Computed values

Calculations on Be4O(SO4)3 (P-43m) with DFT (PBE) yield a ρ_calc of 1.64 g/cm^3, a decomposition energy (negative if stable) of 58 meV atom⁻¹ and a cohesive energy E_c of 5.08 eV/atom.
Calculations on LiSrLaH6 (I4mm) with r2SCANh yield a ΔH_f of -0.64 eV/atom.
With hybrid DFT (HSE06), we obtain for Fe2IrTcO8 (P2) a magnetization M of 0.00 Bohr magnetons per atom.
Calculations on LiNbRhGa (F-43m) with DFT (r2SCAN) yield a ρ_calc of 7.97 g/cm^3, a decomposition energy (negative if stable) of -72 meV atom⁻¹ and a cohesive energy E_c of 4.65 eV/atom.
With DFT (PBE), we obtain for MgVO(PO4) (C2/c) a magnetization M of 0.25 Bohr magnetons per atom.
With r2SCAN+U, we obtain for Ca3Fe3O8 (Cm) a maximum local magnetic moment of 3.85 μB, a magnetisation μ_0M of 0.29 T and a magnetic energy difference ΔE = E_other − E_FM (lowest-energy other order) of -147 meV per magnetic atom.
With hybrid DFT (HSE06), we obtain for Ag2HgSnSe4 (Pmn21) a theoretical direct gap E_g^dir of 0.44 eV.
Calculations on CsBaBiPoO6 (F-43m) with hybrid DFT (HSE06) yield an atomic volume of 16.3 Å3/atom.
With DFT (r2SCAN), we obtain for NiBeAl (Pnma) a ΔH_f of -0.40 eV/atom.
Calculations on Sc2FeCo3P2 (Amm2) with DFT (PBE) yield a theoretical bandgap energy of 0.00 eV.
With r2SCAN+U, we obtain for La3Mn2Sb3O14 (R-3m) a ΔH_f of -2.60 eV/atom.
Calculations on Sr4Co3O9 (Imm2) with r2SCAN+U yield a ρ_calc of 5.48 g/cm^3.
Calculations on MgVMnH6 (P4/nmm) with DFT (r2SCAN) yield an atomic volume of 6.8 Å3/atom.
With DFT (r2SCAN), we obtain for KCd2GaTe4 (I-4) a ρ_calc of 4.67 g/cm^3 and a cohesive energy E_c of 2.43 eV/atom.
With DFT (r2SCAN), we obtain for A15 Cr3Ge a modulus of rigidity of 105 GPa and an E of 214 GPa.
Calculations on double perovskite Cs2BiAuBr6 with DFT (r2SCAN) yield a ρ_calc of 5.27 g/cm^3, a decomposition energy (negative if stable) of 74 meV atom⁻¹ and a cohesive energy E_c of 2.69 eV/atom.
Calculations on elpasolite Rb2KBiF6 with DFT (r2SCAN) yield a ρ_calc of 4.14 g/cm^3 and a cohesive energy E_c of 3.79 eV/atom.
Calculations on SrCu2S2 (I4/mmm) with r2SCAN+rVV10 yield a ρ_calc of 5.28 g/cm^3 and a cohesive energy E_c of 4.35 eV/atom.
Calculations on Eu3PI3 (P2_1/m) with r2SCAN+rVV10 yield a ΔH_f of -1.76 eV/atom.
With r2SCAN+rVV10, we obtain for La3MnSb5 (P63/mcm) a ρ_calc of 7.20 g/cm^3, a decomposition energy (negative if stable) of 44 meV atom⁻¹, a cohesive energy E_c of 4.38 eV/atom and a Fermi-level density of states of 0.41 per eV per atom.
With DFT (r2SCAN), we obtain for Ti4FeCd (P4/mmm) a magnetization M of 0.00 Bohr magnetons per atom.
With rev-vdW-DF2, we obtain for SnP2Se2S4 (P1) a ΔH_f of -0.24 eV/atom.
Calculations on PtP2H2 (Fd-3m) with r2SCAN+rVV10 yield an atomic volume of 14.6 Å3/atom.
Calculations on MgMn2Ni4Al (I41/amd) with DFT (r2SCAN) yield a theoretical bandgap energy of 0.00 eV.
With DFT (PBE), we obtain for Na2SeO4 (Fddd) a modulus of rigidity of 19.6 GPa and an E of 50 GPa.
With DFT (r2SCAN), we obtain for Li3CuO2 (Ibam) a ΔH_f of -1.62 eV/atom.
With r2SCAN+U, we obtain for Cr2ClF5 (C2) a maximum spin polarization of the current over all directions of 0.0 %, a maximum altermagnetic spin splitting of 0.00 eV, an average AM spin splitting of 0.000 eV and a stabilization energy of the best altermagnetic state over the best non-altermagnetic state of -1.8 meV per magnetic atom.
Calculations on Li4ZnIrO6 (Cm) with DFT (r2SCAN) yield a maximum local magnetic moment of 1.06 μB, a magnetisation μ_0M of 0.00 T and a magnetic energy difference ΔE = E_other − E_FM (lowest-energy other order) of -17 meV per magnetic atom.
With DFT (r2SCAN), we obtain for Ti3Pd3BeSi2 (P-62m) a magnetization M of 0.00 Bohr magnetons per atom.
Calculations on Ni3Bi2S2 (I213) (double counting: fixed, kelvin: 600) with PBEsol+DMFT at 600 K with a fixed double counting, paramagnetic yield a theoretical paramagnetic-phase band gap from dynamical mean-field theory of 0.0 eV, a DMFT mass renormalization of 1.1, a coefficient of the T-linear electronic heat capacity per formula unit in DMFT of 5.0 mJ/(mol K²), a largest long-lived local moment along one axis in paramagnetic DMFT of 0.0 μB and a highest DMFT-calculated instantaneous local moment along the quantization axis of 0.99 μB. In experiments on Ni3Bi2S2 (C2/m), the band gap is 0 eV (a metal, no gap).
With DFT (r2SCAN), we obtain for La4PtSi2 (I-42d) a ΔH_f of -0.84 eV/atom.
With DFT (r2SCAN), we obtain for Rb2CdTcBr6 (Fm-3m) a magnetization M of 0.00 Bohr magnetons per atom.